| Compound | Symmetry | Theory | Remark | Formation energy per atom [eV atom⁻¹] | measured |
|---|---|---|---|---|---|
| tetragonal Pb$_{2}$CoN$_{2}$ | I4/mmm, tetragonal | MACE-MPA-0 (machine-learned potential) | not the ground state | 0.59 | - |
| orthorhombic TaTiO$_{4}$ | Cmmm, orthorhombic | PBE | - | -2.86 | - |
| trigonal SrCaSb$_{4}$O$_{12}$ | P$\bar{3}$1m, trigonal | PBE | - | -1.64 | - |
| trigonal AuAg$_{2}$In | P3m1, trigonal | PET-OMat-S (machine-learned potential) | - | 0.00 | - |
| cubic SrCaTi$_{2}$O$_{6}$ | Fm$\bar{3}$m, cubic | rSCAN | doubtful: it includes the strain energy of another functional's geometry | -3.47 | - |
| cubic Pt$_{2}$WGa | Fm$\bar{3}$m, cubic | WC | - | 0.00 | - |
| VNb2TaO8 | P2/m | PBE | - | -2.55 | - |
| anatase (titanium(IV) oxide) | - | PBEsol | - | -3.14 | formation enthalpy = -939.7 kJ/mol (anatase, 298 K) |
| rhombohedral Na$_{2}$Sr$_{6}$BiSbO$_{12}$ | R$\bar{3}$, rhombohedral | SevenNet-l3i5 (machine-learned potential) | - | -2.24 | - |
| hexagonal Fe$_{7}$Ni | P$\bar{6}$m2, hexagonal | r2SCAN+rVV10 | doubtful: it includes the strain energy of another functional's geometry | 0.42 | - |
| monoclinic Ni$_{3}$Ga$_{2}$Sn$_{2}$ | Cm, monoclinic | SevenNet-l3i5 (machine-learned potential) | - | -0.28 | - |
| cubic Sr$_{2}$TiMnS$_{6}$ | Fm$\bar{3}$m, cubic | PBE | doubtful: it includes the strain energy of another functional's geometry | -1.41 | - |
| AlB2-type CaGa$_{2}$ | - | LDA | doubtful: it relaxed to a cell whose proportions differ from the given one's by over 8% | -0.54 | CaGa2 (P63/mmc): formation enthalpy = -116 kJ/mol, or -0.402 eV per atom (give or take 0.05, at 298 K, by liquid-gallium solution calorimetry) |
| tetragonal Mg$_{2}$SnSiP$_{4}$ | I$\bar{4}$, tetragonal | SevenNet-0 (machine-learned potential) | - | -0.38 | - |
| cubic Ge$_{2}$HfTiO$_{6}$ | Fm$\bar{3}$m, cubic | LDA | - | -2.39 | - |
| monoclinic PbSi$_{5}$N$_{8}$ | Pm, monoclinic | PBE | doubtful | -0.59 | - |
| cubic RhAgCuAl | F$\bar{4}$3m, cubic | MS2 | - | -0.22 | - |
| tetragonal KNa$_{2}$AgO$_{2}$ | I4mm, tetragonal | PBEsol | - | -1.00 | - |
| rhombohedral ScGaAl$_{2}$O$_{6}$ | R3, rhombohedral | MACE-MPA-0 (machine-learned potential) | - | -2.96 | - |
| rhombohedral Mg$_{2}$Zn$_{3}$Te$_{5}$ | R3m, rhombohedral | LAK | doubtful: it includes the strain energy of another functional's geometry | -0.74 | - |
| trigonal SnTi$_{2}$CGe$_{2}$ | P3m1, trigonal | rev-vdW-DF2 | - | 0.15 | - |
| orthorhombic Sc$_{5}$Mn$_{2}$B$_{7}$ | Cmmm, orthorhombic | PBE | - | -0.14 | - |
| rhombohedral AlIn$_{3}$AsSb$_{3}$ | R3m, rhombohedral | r2SCAN | - | -0.28 | - |
| WCrGa8 | C2/m | PBEsol | doubtful: it includes the strain energy of another functional's geometry | 0.07 | - |
| orthorhombic AgNiTiO$_{4}$ | Imma, orthorhombic | PBE+U | - | -1.88 | - |
| monoclinic GaAlPSb | Cm, monoclinic | PBE | - | -0.28 | - |
| monoclinic Y$_{2}$GeSiO$_{7}$ | Cm, monoclinic | r2SCAN | - | -3.17 | - |
| wurtzite SiGe | - | r2SCAN | doubtful: it includes the strain energy of another functional's geometry | 0.03 | - |
| monoclinic Ir$_{2}$PtPdSi$_{4}$ | Pm, monoclinic | PBEsol | - | -0.76 | - |
| tetragonal germanium oxide | - | r2SCAN | doubtful: it includes the strain energy of another functional's geometry | -1.82 | formation enthalpy = -580.1 kJ/mol (298.15 K) |
| Sn3Si | R3m | PBE | - | 0.12 | - |
| Si6C5Ge | P3m1 | PET-OMAD-S (machine-learned potential) | doubtful: it includes the strain energy of another functional's geometry | -0.07 | - |